First-principles data

tetragonal TiGe₂ (I4/mmm) / PET-OMat-S (machine-learned potential) / cell volume per atom: 16.4 Å³ per atom [experiment: TiGe2 (Fddd): volume = 15.97 Å³/atom (diffraction)]
Fe6PtNi (Fm-3m), +1.5% biaxial strain in the (110) plane / DFT (PBEsol) / cell volume per atom: 11.8 Å³ per atom
RuNiPt5Al (Pmm2) / SevenNet-l3i5 (machine-learned potential) / cell volume per atom: 14.7 Å³ per atom
trigonal CrAgRb₂I₆ (P3̄m1) / DFT (PBEsol) / cell volume per atom: 37.9 Å³ per atom
tetragonal Hg₃CdTe₄ (I4̄2m), -2% biaxial strain in the (100) plane / DFT (PBEsol) / cell volume per atom: 34.0 Å³ per atom
rhombohedral Sb₄Te₃ (R3̄m), -2.25% biaxial strain in the (0001) plane / SevenNet-l3i5+D3(BJ) (machine-learned potential) / cell volume per atom: 30.6 Å³ per atom [experiment: unstrained Sb4Te3 (R-3m): volume = 31.50 Å³/atom (293 K, diffraction)]
triclinic MnMg₂N₃ (P1̄) / PET-OMat-S (machine-learned potential) / cell volume per atom: 12.1 Å³ per atom
D022 Pd₃Nb / MACE-MPA-0 (machine-learned potential) / cell volume per atom: 15.7 Å³ per atom [experiment: volume = 15.01 Å³/atom (diffraction)]
orthorhombic Pd₃Au (Cmmm), at 4.5 GPa / EAM (force field) / cell volume per atom: 14.9 Å³ per atom
C2H6Se6 (P21/c), -1.5% uniaxial strain along [010] / r2SCAN+D3(BJ)+SOC / cell volume per atom: 18.5 Å³ per atom
orthorhombic PtCrRuV (Pmmm) / MACE-MPA-0 (machine-learned potential) / cell volume per atom: 13.8 Å³ per atom
orthorhombic InWO₄ (Cmmm), -1% uniaxial strain along [010] / MACE-MPA-0 (machine-learned potential) (remark: doubtful: it relaxed to a cell whose proportions differ from the given one's by over 8%) / cell volume per atom: 12.6 Å³ per atom
Ga4SbAs3 (P63mc) / PET-OMat-S (machine-learned potential) / cell volume per atom: 25.3 Å³ per atom
tetragonal GaFeCu₂Se₄ (I4̄2m) / DFT (PBEsol) / cell volume per atom: 20.9 Å³ per atom
hexagonal GaV₂C (P6₃/mmc), +2% biaxial strain in the (0001) plane / CHGNet 0.3.0 (machine-learned potential) / cell volume per atom: 12.4 Å³ per atom
hexagonal CuGdGe (P6₃/mmc) / DFT (PBEsol) / cell volume per atom: 18.9 Å³ per atom
YZrGe (I4/mmm) / PET-MAD-S 1.6 (machine-learned potential) / cell volume per atom: 23.4 Å³ per atom
monoclinic MoP₂ (C2/m) / DFT-LDA / cell volume per atom: 14.2 Å³ per atom
cubic HgEu (Pm3̄m) / DFT (PBEsol) / cell volume per atom: 27.3 Å³ per atom [experiment: volume = 29.21 Å³/atom (diffraction)]
tetragonal Ni₆Pd₂CoFe₃ (P4mm), +1.5% biaxial strain in the (110) plane / PET-OMat-S (machine-learned potential) / cell volume per atom: 12.1 Å³ per atom
orthorhombic InNiY (Pnma) / DFT (PBEsol) / cell volume per atom: 19.5 Å³ per atom
orthorhombic B₈P₆SbAs (Amm2) / PET-OMAD-S (machine-learned potential) / cell volume per atom: 12.4 Å³ per atom
orthorhombic SnLi₈GeO₈ (Amm2) / MACE-MPA-0 (machine-learned potential) / cell volume per atom: 10.6 Å³ per atom
tetragonal MgBaTe₂ (P4/mmm) / PET-OMAD-S (machine-learned potential) / cell volume per atom: 35.3 Å³ per atom
Pd5AuGe3 (P63/mcm), at 2.5 GPa / DFT (PBEsol) / cell volume per atom: 14.8 Å³ per atom
trigonal TiBaAs₂O₈ (P3̄), +3% biaxial strain in the (0001) plane / DFT (PBEsol) / cell volume per atom: 14.9 Å³ per atom
tetragonal TaZr₅Si₄ (P4/m) / DFT (r2SCAN) / cell volume per atom: 18.2 Å³ per atom
rhombohedral Bi₃SbS₂Te₄ (R3m) / MACE-MPA-0+D3(BJ) (machine-learned potential) / cell volume per atom: 30.4 Å³ per atom
rhombohedral Cu₉Ca₂Sr (R3̄m), -1% biaxial strain in the (0001) plane / DFT (PBEsol) / cell volume per atom: 15.8 Å³ per atom
chalcopyrite CdSiAs₂ / DFT (PBEsol) / cell volume per atom: 23.7 Å³ per atom
tetragonal SnZnK₂Se₄ (I4̄2m) / DFT (r2SCAN) / cell volume per atom: 27.4 Å³ per atom
hexagonal MoW₄TaN₆ (P6̄m2), +3% biaxial strain in the (11-20) plane / DFT (r2SCAN) / cell volume per atom: 10.8 Å³ per atom